First-principles data

Crystal	Symmetry	Case	lab value	Theory	Remark	Computed electronic band gap [eV]
LaB6	Pm-3m	-	-	HSE06	-	0.0
Sr2Mg2SiGa	P21/m, #11	-	-	GGA-PBEsol	-	0.0
K2ZrCu2S4	C2/m, #12	on the lattice of K2ThCu2S4	-	SG4	-	0.4
Mg2ScSbN4	Pmn21, #31	-	-	GW (G0W0 from PBEsol)	-	3.5
BaCaAl4Se4Te4	C222	+1.5% uniaxial strain along [010]	-	r²SCAN	-	2.5
CsGdSeS	P2/m, #10	-	-	GGA-PBEsol	-	1.5
HfPdCu	I4mm, #107	-1.5% biaxial strain in the (110) plane, other dimensions held	-	GGA-PBEsol	-	0.0
Zn3SeTe2	C222, #21	+1.5% biaxial strain in the (001) plane	-	HSE06	-	1.0
ScGa2YN4	Pmm2	-	-	PBE0	-	3.2
Ag4Zn2TiGeS8	C2, #5	-	-	GGA-PBEsol	-	1.2
MoNiAg2Al6	Amm2, #38	at 9 GPa	-	HISS	-	0.0
ordered GaSb0.5P0.5	Pmc21, #26	-	-	GW (G0W0 from HSE06)	-	1.1
tetragonal BaTiO3	P4mm, #99	-	band gap = 3.2 eV (tetragonal, approximate)	HSE06	-	3.3
C6H16Cu2N2O12	P-1, #2	at 0.5 GPa	-	DD-RSH-CAM	-	1.4
Co2Pt3Pd2	C2/m, #12	no spin	-	TM	-	0.0
Pb7SnS6Se2	P2/m, #10	+1.5% biaxial strain in the (100) plane	-	PBE0	doubtful: the k-points may have missed a band edge, or a crossing of bands	1.2
FeMn	Pmma, #51	-	-	r²SCAN	-	0.0
Fe2Ru9Cu	P4/mmm, #123	+1.5% biaxial strain in the (001) plane	-	PBEsol+SOC	-	0.0
Rb2CaF2I2	I4/mmm, #139	-	-	PBEsol+D3(BJ)	-	4.0
Ti2TaNbCu2Al10	I4/mmm, #139	-	-	LDA	-	0.0
MgZnSSe	Pm, #6	+1.6% biaxial strain in the (001) plane	-	GW (G0W0 from r2SCAN)	-	3.6
wurtzite MnTe	P63mc	-2% biaxial strain in the (10-10) plane	MnTe (P63mc): band gap = 2.5 eV (film, 100 nm, Tauc plot from transmittance and reflectance)	GGA-PBEsol	not the ground state	0.0
AuSbAs	P213	-	-	HSE06	-	0.0
LaAlO3	Imma	on the lattice of LaVO3	unstrained LaAlO3 (perovskite, R-3c): band gap = 5.6 eV	HSE12	-	5.8